Calculated properties

rhombohedral Al8C3N4 [R3m] / DFT (r2SCAN) / volume 10.9 Å³/atom; vs expt.: Al8C3N4 (R-3m): volume = 10.93 Å³/atom (diffraction)
monoclinic SnCd8Mg7Si16P32 [P2], spin-unpolarized / r2SCANh / volume 21.1 Å³/atom